Simulation summary

At the PBE level, a Mn substitutional on Co (MnCo) in Co₂NiSi₆ (P-3m1) (doped with 12.5% manganese) shows an a-axis length of 3.808 Å, a length of lattice vector c of 9.326 Å, a mean dopant–neighbour distance over the 8 closest atoms of 2.328 Å and a relative variation of the volume per atom of 0.562 %. According to PBEsol, Li (Im-3m) has an a-axis length of 3.426 Å. When it is measured, a = 3.5 Å (bcc, 298 K). At the r2SCAN level, a Ta substitutional on Ti (TaTi) (site 3 of 3) in HfTi₃Si₃Ge (Pm) (substituted fraction x = 1/12) shows an a-axis length of 5.083 Å, a b-axis lattice constant of 3.694 Å, a length of lattice vector c of 6.655 Å, a mean dopant–neighbour distance over the 7 closest atoms of 2.697 Å and a relative variation of the volume per atom of 0.012 %. According to r2SCAN+D3(BJ), Zr3Se2S4 (P-1) has an a-axis length of 6.420 Å, a b-axis lattice constant of 6.420 Å, a length of lattice vector c of 7.010 Å, a ρ_calc of 4.347 g/cm3, a mean NN distance of 2.588 Å and a mean spacing of neighbouring layers of 5.990 Å. At the r2SCAN level, PdAsSe (P2₁3) shows an a-axis length of 6.143 Å, a ρ_calc of 7.459 g/cm3, a mean NN distance of 2.460 Å and a min. internuclear distance of 2.428 Å. Measurements on PdAsSe (P213) find a = 6.092 Å. Measurements on PdAsSe (kalungaite, Pa-3) find a density of 7.59 g/cm³ (calculated from X-ray cell, natural mineral). At the PBEsol level, delta′-NbN (P63/mmc) shows an a-axis length of 2.957 Å, a length of lattice vector c of 5.506 Å, a ρ_calc of 8.515 g/cm3, a mean NN distance of 2.193 Å and a mean bond length at the N site for 6-fold coordination of 2.193 Å. Experiment gives it a = 2.968, c = 5.535 Å (δ (NbN II), hexagonal, X-ray powder diffraction). Experiment gives NbN (cubic, Fm-3m) a density of 8.47 g/cm³ (298 K). At the r2SCAN level, Cd substituting for Na in NaCrSe2 (R-3m) (1 in 7) shows an a-axis length of 3.777 Å, a length of lattice vector c of 20.05 Å, a mean dopant–neighbour distance over the 6 closest atoms of 2.904 Å and a relative variation of the volume per atom of -0.025 %. According to LDA, an Al substitutional on Ga (AlGa) (next to 2 As and 2 P) in Ga₄P₃As (P-4m2) (substituted fraction x = 1/16) has an a-axis length of 3.857 Å, a length of lattice vector c of 10.89 Å, a mean dopant–neighbour distance over the 4 closest atoms of 2.383 Å and a relative variation of the volume per atom of 0.216 %. According to PBE, CoPdSi₂ (P2₁) has an a-axis length of 4.640 Å, a b-axis lattice constant of 4.665 Å, a length of lattice vector c of 4.658 Å, a ρ_calc of 7.300 g/cm3, a mean NN distance of 2.401 Å and a lattice angle β of the conventional cell of 91.88 °. According to PBE, a C substitutional on H (CH) in BaGa₂H₂ (P-3m1) (substituted fraction x = 1/12) has an a-axis length of 4.534 Å, a length of lattice vector c of 5.194 Å, a mean distance between the dopant and the closest atom of 1.900 Å and a relative variation of the volume per atom of 4.304 %. According to PBE+D3(BJ), W3MoS6Se2 (Cm) has an a-axis length of 11.03 Å, a b-axis lattice constant of 6.376 Å, a length of lattice vector c of 7.155 Å, a ρ_calc of 7.684 g/cm3, a mean NN distance of 2.424 Å and a lattice angle β of the conventional cell of 121.0 °. At the r2SCAN level, diamond-cubic germanium (Fd-3m) shows an a-axis length of 5.674 Å. In experiments on it, a = 5.66 Å (diamond, 300 K). At the PBEsol level, a Cd substitutional on Zn (CdZn) in L12 NbZn₃ (substituted fraction x = 1/24) shows an a-axis length of 3.897 Å, a mean dopant–neighbour distance over the 12 closest atoms of 2.801 Å and a relative variation of the volume per atom of 1.389 %. According to PBEsol, IrPtSi2 (P21/m) has an a-axis length of 5.418 Å, a b-axis lattice constant of 3.549 Å and a length of lattice vector c of 6.031 Å. According to r2SCAN, Zn₆S₅Se (P3m1) has an a-axis length of 3.838 Å and a length of lattice vector c of 18.90 Å. According to r2SCAN, a B substitutional on Si (BSi) in disilicon dinitride oxide (Si₂N₂O) (Cmc2₁) (substituted fraction x = 1/12) has an a-axis length of 8.818 Å, a b-axis lattice constant of 5.445 Å, a length of lattice vector c of 4.825 Å, a mean dopant–neighbour distance over the 4 closest atoms of 1.557 Å and a relative variation of the volume per atom of -2.449 %.